DFT results

Crystal	Symmetry	System	Theory	Remark	Result	lab value
Sc2InAlO6	R3	on the lattice of Sc2GaAlO6	PBE	doubtful	orientationally averaged effective hole mass (harmonic average) 2.540 mₑ	-
HfSnTe4	I-4	-	PBE	-	atomic volume 40.9 Å³ per atom	-
VSi	Cmmm	-	PBE	-	N(E) within ~0.2 eV of EF 0.738 states/eV per atom	-
MnFe3	Pm-3m	+1.5% biaxial strain in the (001) plane	MACE-MPA-0 (machine-learned potential)	without LO-TO splitting	highest phonon wavenumber at q = 0 (without LO–TO splitting) 164 1/cm	-
R8 silicon	-	+2% biaxial strain in the (0001) plane, other dimensions held	PW91	-	calculated VBM–CBM gap 0.00 eV	unstrained Si (cubic, Fd-3m): band gap = 1.12 eV (298 K)
InGa2YN4	P-42m	-	PBEsol	-	mass density 5.988 g/cm^3; nearest-neighbor distance averaged over all atoms 2.035 Å; lattice constant a 4.750 Å; lattice constant c 4.906 Å; mean distance between the yttrium site and the 4 closest atoms 2.201 Å	-
Na2MnGeS4	I-42m	-	MACE-MPA-0 (machine-learned potential)	-	atomic volume 21.3 Å³ per atom	-
LiCu3In2	P-3m1	-	PET-MAD-S 1.6 (machine-learned potential)	-	ΔHf 0.07 eV atom⁻¹	-
YNbCoAu	Amm2	at 6 GPa	r²SCAN	-	N(E) within ~0.2 eV of EF 0.459 states/eV per atom; mean magnitude of the group velocity on the Fermi surface 3.825 10⁵ m/s	-
scandium tantalate	Cmc21	-	PBEsol	doubtful: it includes the strain energy of another functional's geometry	ΔHf -3.11 eV atom⁻¹	-
NaLaTi2Se6	Amm2	-	rSCAN	doubtful: so small a gap may close between the k-points	calculated VBM–CBM gap 0.05 eV	-
NaBaNbBiO6	F-43m	-	PBE	-	N(E) within ~0.2 eV of EF 0.183 states/eV per atom	-
Al2NAs	Pm	on the lattice of Ga2NAs	r²SCAN	-	N(E) within ~0.4 eV of EF 0.035 states/eV per atom	-
SnSi4C5	P3m1	-	HSE06	-	calculated VBM–CBM gap 1.56 eV	-
KLaIrO4	I4mm	-	WC	doubtful: it includes the strain energy of another functional's geometry	ΔHf -1.89 eV atom⁻¹	-
Sn3Ge3Si4	Imm2	+0.75% uniaxial strain along [010]	LDA	-	energy relative to the unstrained structure 0.472 meV/atom; longitudinal stress in uniaxial tension (+) or compression (−) 0.796 GPa	-
BaSc2ZrO6	P4/mmm	on the lattice of BaAl2ZrO6	PBEsol	doubtful	orientationally averaged effective hole mass (harmonic average) 0.884 mₑ	-
TaNbRu2Co2	Imm2	-	MACE-MPA-0 (machine-learned potential)	-	frequency of the lowest Γ-point optical mode (negative values denote imaginary frequencies) -42.40 1/cm	-
NbMo2S3Se3	-	2D sheet, +2% biaxial strain in its plane	PBE	-	N(E) within ~0.2 eV of EF 0.334 states/eV per atom; energy relative to the unstrained structure 9.473 meV/atom; mean normal membrane stress (tension positive) 2.490 N/m	-
ordered Ta0.5Nb0.5Co2	F-43m	spins ferromagnetic	rSCAN	doubtful: it includes the strain energy of another functional's geometry	ΔHf -0.08 eV atom⁻¹	-
stannite Cu2HgSiTe4	-	+0.75% uniaxial strain along [110]	PW91	-	atomic volume 28.8 Å³ per atom	-
SnSi2	Fm-3m	at 3 GPa	r²SCAN	doubtful: it includes the strain energy of another functional's geometry	enthalpy difference with respect to the Imma structure 745.9 meV/atom	-
Hg2MgSeTe2	I-4m2	-	SevenNet-l3i5 (machine-learned potential)	-	VRH shear modulus G 12.50 GPa; polycrystalline Young's modulus (Hill) 33.63 GPa; single-crystal elastic constant C11 58.15 GPa; single-crystal elastic constant C12 20.96 GPa; single-crystal elastic constant C13 31.18 GPa; single-crystal elastic constant C33 43.40 GPa	-
Ba3ZrTi2O9	P4mm	-	TPSS	-	calculated VBM–CBM gap 1.89 eV	-
CoCuAl2	P4/mmm	at 2 GPa	EAM (force field)	-	atomic volume 13.1 Å³ per atom	-
ordered In0.5Ga0.5N	P3m1	-	PBE+D3(BJ)	without LO-TO splitting	highest phonon wavenumber at q = 0 (without LO–TO splitting) 638 1/cm	-
Sr2SnRuO6	I4/m	-	PBEsol	-	N(E) within ~0.2 eV of EF 0.456 states/eV per atom; spin polarization near the Fermi level -99.43 %; maximum local spin moment 1.393 μB	-
Li5AlN2Te	P4/mmm	-	PET-OMat-S (machine-learned potential)	-	atomic volume 15.5 Å³ per atom	-
AuBiF4	Cmmm	-	r²SCAN	-	average electron effective mass 0.66 mₑ	-
LiZn2	P6/mmm	-	revPBE	-	frequency of the lowest Γ-point optical mode (negative values denote imaginary frequencies) -81.13 1/cm	-
hexagonal WC	P-6m2	+1.5% biaxial strain in the (0001) plane	PBE	-	atomic volume 10.8 Å³ per atom	unstrained WC (P-6m2): volume = 10.38 Å³/atom (diffraction)
CoAuIn2	Cmmm	-	PBE	-	largest Au–ligand distance in the first coordination shell 2.867 Å	-